Simulation summary

1. La3PTe2 (space group I4/mmm), (110) surface, 12.7 Å film: MACE-MPA-0 (machine-learned potential) surface energy per unit area 0.43 J/m2
2. MoGeSi (space group Cmmm, no. 65), (010) face, d_slab = 4.0 Å: PBE mean nearest-neighbour (NN) spacing 2.558 Å, film thickness t from the outermost nuclear positions 2.692 Å, shortest interatomic distance d_min 2.386 Å
3. α-Ga2O3 (space group R-3c), (0001) surface, 6.7 Å film: PBE+D3(BJ) valence band maximum below the vacuum level 7.28 eV
4. molybdenum diphosphide (space group Cmc21, no. 36), (010) face, d_slab = 16.8 Å: PET-MAD-S 1.6 (machine-learned potential) surface energy per unit area 1.36 J/m2
5. rutile MgF2 (space group P42/mnm), (001) surface, 4.5 Å film: HSE06@PBE calculated VBM–CBM gap 7.80 eV [experiment: bulk MgF2 (P42/mnm): band gap = 12.4 eV (reflectance)]
6. MgCuO2 (space group Pmn21, no. 31): PBE net spin moment 0.19 μB per atom
7. TiPtSe2Te2 (space group Pm), neutral Ti vacancy, 24-atom cell: PBE+D3(BJ) mean outward NN displacement Δr around the defect -0.049 Å, largest atomic shift in the host crystal 0.704 Å
8. W2S3Te (space group P3m1), neutral S vacancy (site 3 of 3), 24-atom cell, from the pure elements: PBE+D3(BJ) formation energy 3.80 eV
9. moly disulfide, isolated sheet: HSE06 valence band maximum below the vacuum level 6.31 eV
10. rock-salt calcium monosulfide (space group Fm-3m, no. 225): PBEsol G_Hill 42.16 GPa, E_Hill 102.9 GPa, elastic modulus C11 138.8 GPa, elastic modulus C12 22.69 GPa, elastic modulus C44 33.95 GPa, Poisson's ratio νH in the Hill approximation 0.221
11. RbLi2H3 (space group P-3m1), (11-20) surface, 8.3 Å film: HSE06 (remark: doubtful: the cells may differ in a second way, such as a distortion that only some of them made, so their differences needn't come from the stated change) calculated VBM–CBM gap 3.17 eV
12. Ga2NP (space group P3m1), Se substituting for P, 1 in 9: PBEsol energy of substitution -0.06 eV
13. PdAsSe (space group P213, no. 198), (110) face, d_slab = 12.9 Å: PBEsol surface energy per unit area 0.87 J/m2
14. Pd6Si2Ge (space group P-6, no. 174): PET-OMat-S (machine-learned potential) bulk modulus B 165 GPa
15. galena (lead monosulfide) (space group Fm-3m, no. 225), (110) face, d_slab = 14.6 Å: PET-OMAD-S (machine-learned potential) surface energy per unit area 0.50 J/m2
16. actinium mononitride (space group P63mc, no. 186), substitutional germanium on the nitrogen site (GeN), site fraction 1/24: LDA (remark: doubtful: it includes the strain energy of another functional's geometry) energy of substitution 3.04 eV
17. 1T-TiSSe (space group P3m1, no. 156): rVV10 length of lattice vector a 3.505 Å, lattice parameter c 5.937 Å, mass per unit volume 4.176 g/cc, mean nearest-neighbour (NN) spacing 2.487 Å, average layer-to-layer distance 5.937 Å
18. ordered W0.5Mo0.5Te2, substitutional arsenic on the tellurium site (AsTe) (site 4 of 4) in a sheet, with 4.17% arsenic: PBEsol height difference Δz between the highest and lowest atoms 4.222 Å, mean dopant-site bond length (CN = 3) 2.542 Å, per-atom area change ΔA/A0 0.462 %
19. ordered Sn0.5Ge0.5O2 (space group Cmmm, no. 65), (010) face, d_slab = 13.1 Å: HSE06@PBE valence band maximum below the vacuum level 8.80 eV
20. ordered Si1.5Ge0.5C (space group Imm2, no. 44), (100) face, d_slab = 6.4 Å: PBE CBM depth below vacuum 4.69 eV
21. K4PCl (space group R-3m, no. 166), substitutional sulfur on the phosphorus site (SP), site fraction 1/4: r²SCAN electronic density of states near the Fermi level (within about 0.4 eV) 0.115 states/eV per atom
22. GaAl3SbAs3 (space group Amm2, no. 38): PBEsol G_Hill 35.60 GPa, E_Hill 90.20 GPa, maximum zone-centre vibrational frequency of the computational cell 362.5 cm-1, enthalpy of mixing ΔH_mix from the Amm2 end members GaAl3As4 and GaAl3Sb4 40.23 meV/atom, Poisson's ratio νH in the Hill approximation 0.267, empirically estimated Vickers hardness 5.375 GPa
23. ordered Hf0.5Ti0.5Ge (space group Amm2, no. 38), (010) face, d_slab = 3.8 Å: LDA surface energy per unit area 2.00 J/m2
24. Al12Sb3PAs8 (space group Cm, no. 8): PET-MAD-S 1.6 (machine-learned potential) cell volume per atom 24.2 Å3/atom
25. orthorhombic ruthenium diboride, (100) face, d_slab = 7.1 Å: LDA work function φ 5.27 eV
26. Li3NbTe3S (space group R3m): PBEsol cell volume per atom 32.3 Å3/atom
27. NbSn3S8, isolated sheet: PBEsol work function φ 5.84 eV
28. GeSi5N8 (space group Pm), neutral Ge-on-Si antisite (site 2 of 5), 28-atom cell, from the pure elements: MACE-MPA-0+D3(BJ) (machine-learned potential) formation energy 2.43 eV
29. Al8Se7S (space group Cm), Pb substituting for Al (site 8 of 8), 1 in 16: PBE+D3(BJ) calculated widest band gap in the vicinity of the Fermi level 0.463 eV, calculated occupied-unoccupied gap 0.000 eV
30. potassium magnesium hydride (space group Pm-3m, no. 221), neutral magnesium vacancy (VMg), simulation box of 40 atoms: WC (remark: doubtful: the moment doesn't fit the electron count, so bands are partly filled on this k-mesh) net spin magnetization integrated over the cell 0.918 Bohr magnetons, largest single-site spin moment (m_max) 0.040 Bohr magnetons
31. PdNiSi4 (space group R-3m, no. 166), (11-20) face, d_slab = 5.9 Å: SevenNet-0 (machine-learned potential) surface energy per unit area 0.74 J/m2
32. aluminium arsenide, thin film exposing the (110) face, t ≈ 10 Å, outermost As atoms replaced with Sb: AM05 CBM depth below vacuum 4.44 eV